At the DFT (r2SCAN) level, the (101) surface of BePdSe2 [P-4m2, no. 115] (remark: may be polar) shows a surface energy γ of 0.73 J m⁻².
At the DFT (r2SCAN) level, CaPd2As2 [I4/mmm, no. 139] shows a crystal density of 7.07 g/cm^3, an energy above the lowest-energy combination of other phases of 15 meV atom⁻¹, an atomisation energy per atom of 4.00 eV atom⁻¹ and an electronic DOS g(EF) of 0.35 per eV per atom.
According to DFT (LDA), ThCr2Si2-type BaPd2As2 [I4/mmm, no. 139] has a formation energy from the elements of -0.80 eV atom⁻¹.
According to HSE06, on the structure from r2SCAN+U, CuTiO3 [P-1, no. 2] has a high-frequency relative permittivity of 5.21.
At the r2SCAN, from the optical spectrum level, ZnSc6S4 [Cmcm, no. 63] shows an ωp,intra of 2.54 eV.
According to DFT (r2SCAN), Cu9Zn5 [R-3m, no. 166] has a B0 of 139 GPa.
At the hybrid DFT (HSE06) level, GaN3 [P-43m, no. 215] shows a formation energy from the elements of 0.60 eV atom⁻¹.
At the r2SCAN, from the optical spectrum level, CaNd3Te4 [Cmmm, no. 65] shows an ωp,intra of 4.35 eV.
At the DFT (r2SCAN) level, MgBeGeSiN4 [Pc, no. 7] shows a low-frequency dielectric constant of 9.2.
According to Boltzmann equation in r2SCAN+rVV10, Nb2SiTe4 [P21/c, no. 14] (temperature: 300) has an average lattice thermal conductivity at room temperature from the Boltzmann transport equation with r2SCAN of 12.56 W/(m K), a smallest eigenvalue of the κL tensor at room temperature (r2SCAN-BTE) of 1.73 W/(m K), a ratio of maximum to minimum directional lattice thermal conductivity at room temperature from the Boltzmann transport equation with the r2SCAN functional of 10.81, a ⟨Γ/ω⟩ (phonon BTE, r2SCAN, 300 K) of 0.75 % and a ratio of coherence conductivity κc to total lattice thermal conductivity κL at room temperature (BTE with the r2SCAN functional) of 0.76 %.
At the DFT (r2SCAN) level, W4Re3CN2 [P-6m2] shows an elastic shear modulus of 178 GPa and a Young's modulus of 462 GPa.
At the the Boltzmann equation for a metal (on r2SCAN's electron-phonon coupling, with PBEsol's spin-orbit correction) level, Y2NiIr [Fm-3m, no. 225] (spin-orbit: if heavy) shows a phonon-limited electrical resistivity at room temperature of 9.34 μΩ-cm, a r2SCAN electron-phonon resistivity at room temperature in the lowest-resistivity direction, including any SOC correction of 9.34 μΩ-cm, a resistivity anisotropy ρ_max/ρ_min (r2SCAN, with any spin-orbit correction) of 1.00, a r2SCAN electron mean free path at room temperature, including any spin-orbit correction of 13.0 nm, a τ_Drude (300 K, r2SCAN, SOC-corrected where applicable) of 19.9 fs and a line resistivity at 8 nm linewidth and 300 K (square cross-section, r2SCAN with any spin-orbit coupling correction) of 18.4 μΩ-cm.
According to BSE on r2SCAN, (SOF3)(BF4) [P3m1, no. 156] has a sulfur K-edge XANES linear dichroic signal of 1.85 Mb and an energy of the first S K-edge peak below the conduction band minimum (BSE) of 6.6 eV.
According to DFT (r2SCAN), CsAlO2 [Cmce] has a mean atomic volume of 18.6 Å³ per atom. When CsAlO2 (Fd-3m) is measured, the volume is 16.60 Å³/atom (diffraction).
According to r2SCAN+U, Mo2O3 [P6322, no. 182] has a maximum on-site magnetic moment of 1.68 μ_B, a magnetisation μ0M of 0.00 T and an energy of the lowest non-ferromagnetic order relative to the ferromagnetic state of -401 meV per magnetic atom.
According to r2SCAN+rVV10, Cs2TlSb7 [P-1, no. 2] has a B0 of 10 GPa.